We ran PET-OMAD-S (machine-learned potential) on the V_Sb⁰ defect (site 1 of 2) in La₈Sb₅Te (space group I-4) (relative to the pure elements, supercell of 28 atoms) and found that its formation energy is 2.72 eV.

When the Ba₂AuCu (010) surface (space group Amm2) (slab thickness = 6.8 Å) is calculated with PBEsol (remark: doubtful), the density of states within about 0.2 eV of the Fermi level is 0.865 states/eV per atom.

We ran r²SCAN on the (010) surface of Pb2SeTe (space group C2/m) (4.4 Å film) and found that its calculated smallest direct gap is 1.777 eV. When bulk PbSe0.5Te0.5 (alloy, Fm-3m) is measured, the band gap is 0.3 eV (300 K, optical gap).

We ran HSEsol on the In₂AlNAs₂ (11-20) surface (space group P3m1) (slab thickness = 3.9 Å) and found that its calculated band gap is 2.43 eV.